Calculated properties

| crystal | symmetry | system | experimental value | functional | remark | result |
|---|---|---|---|---|---|---|
| Co4HfTiSi4 | Cmmm, #65 | - | - | PET-OMat-S (machine-learned potential) | - | polycrystalline shear modulus in the Voigt-Reuss-Hill approximation 88.16 GPa; isotropic Young's modulus in the Voigt–Reuss–Hill (VRH) scheme 227.3 GPa; Poisson's ratio (Hill) 0.289; isotropic aggregate V_P 6.394 km s⁻¹; transverse acoustic velocity v_T in polycrystalline form 3.483 km s⁻¹; θ_D from elastic constants 490.4 K |
| LiCuFeF6 | P4_2nm, #102 | - | - | PBE+U | - | magnetic moment 0.44 μB/atom |
| Pt3Fe | P4/mmm, #123 | biaxial ε_∥ = +2.4%, (001) plane | - | MEAM (force field) | - | E_strain 9.951 meV per atom; half-trace of the in-plane stress tensor (compression negative) 4.298 GPa |
| CdCl2-type NiCl2 | R-3m, #166 | - | a = 3.47 Å, density 3.51 g/cm³ (hexagonal) | rev-vdW-DF2 | - | a 3.450 Å; c-axis length 17.01 Å; D_calc 3.683 g cm⁻³; average nearest-neighbor distance ⟨d_NN⟩ 2.384 Å |
| Sn3Se2S4 | P-1, #2 | - | - | LDA | doubtful: it includes the strain energy of another functional's geometry | E_f -0.45 eV atom⁻¹ |
| EuFe3Al2 | P6/mmm, #191 | - | - | PBE+U | - | a 9.060 Å; c-axis length 4.144 Å |
| ScPb2NbO6 | Pmm2, #25 | +0.8% strain applied along the [010] axis | - | r²SCAN | - | E_strain 0.421 meV per atom; tension-positive uniaxial stress 1.357 GPa |
| Cu3Ni | Pm-3m, #221 | - | - | PET-OMat-S (machine-learned potential) | - | E_f 0.01 eV atom⁻¹ |
| SnPtS4 | P2/m, #10 | - | - | MACE-MPA-0+D3(BJ) (machine-learned potential) | - | compression modulus 51 GPa |
| Ti3B2Si | P63/mmc | +1.6% biaxial strain in the (0001) plane, other dimensions held | - | PBE | - | N(E) within ~0.4 eV of E_F 0.610 states/eV per atom; E_strain 5.330 meV per atom; half-trace of the in-plane stress tensor (compression negative) 4.878 GPa |
| TiPtSi | F-43m, #216 | - | - | PBEsol | - | volume per atom 16.6 Å³/atom |
| Y3Sc2AlN6 | P3m1, #156 | P3m1 atomic arrangement with 21% mixed pairs | - | LDA | doubtful: it includes the strain energy of another functional's geometry | E − E(P3m1 order, 29% unlike pairs) 3.287 meV per atom |
| BaPbZr2O6 | Amm2, #38 | - | - | HSE06@PBE | - | calculated E_g^dir 5.102 eV |
| pre-perovskite PbTiO3 | I4/m, #87 | biaxial ε_∥ = -0.75%, (001) plane | unstrained PbTiO3 (macedonite, tetragonal, P4mm): density 7.82 g/cm³ (natural mineral); unstrained PbTiO3 (I4/m): a = 12.385, c = 3.82 Å (293 K, diffraction) | PBE | - | a 12.59 Å; c-axis length 3.813 Å; D_calc 6.666 g cm⁻³; average nearest-neighbor distance ⟨d_NN⟩ 1.931 Å; shortest O–neighbor distance in the first coordination shell 1.780 Å; maximum distance from O to its first-shell neighbors 1.970 Å |
| Nb3Co8Al | R3m, #160 | - | - | PBE | - | a 4.731 Å; c-axis length 23.18 Å; D_calc 8.619 g cm⁻³; average nearest-neighbor distance ⟨d_NN⟩ 2.474 Å |
| AuAgGa4 | Pmn2_1, #31 | - | - | PBEsol | - | N(E) within ~0.4 eV of E_F 0.323 states/eV per atom |
| Li2HfMoO6 | C2, #5 | biaxial ε_∥ = -1.6%, (010) plane | - | PBE | - | volume per atom 12.3 Å³/atom |
| Pd6GeSi2 | P-62m, #189 | +0.5% strain applied along the [11-20] axis | - | r²SCAN | - | volume per atom 14.5 Å³/atom |
| CoAl3 | P4/mmm, #123 | (001) in-plane biaxial strain of +2.4%, no out-of-plane cell relaxation | - | LDA | - | lowest zone-centre optic mode frequency (negative when imaginary) 76.84 1/cm |
| BaMnF5 | P2_12_12_1, #19 | - | - | r²SCAN | - | magnetic moment 0.57 μB/atom |
| Cd3BeS2Se2 | Cmm2, #35 | - | - | PBEsol | without LO-TO splitting | top zone-centre optical mode 479 1/cm |
| ScAlZrO5 | Amm2 | at 6 GPa | - | WC | - | hole conductivity effective mass (directional harmonic mean) 1.557 m0 |
| GeSi3 | P-4m2 | - | - | PET-MAD-S 1.6 (machine-learned potential) | - | lowest zone-centre optic mode frequency (negative when imaginary) 138.8 1/cm |
| ordered In0.5Ga1.5O3 | R32, #155 | - | - | GFN1-xTB (tight binding) | - | energy relative to the R3 ordering 10.85 meV per atom |